Experiment gives CdZnSe2 (alloy, F-43m) a band gap of 2.1 eV (experimental value quoted from Adachi's 2009 compilation). According to DFT (PBE), trigonal CdZnSe2 in P3m1, no. 156 has a theoretical band gap of 0.78 eV.
At the MACE-MPA-0 (machine-learned potential) level, monoclinic LaPb2TaO6 in C2/m, no. 12 (-3% biaxial strain in the (001) plane) shows an energy relative to the unstrained cell of 13.73 meV/atom and a mean in-plane stress, positive in tension of -4.810 GPa.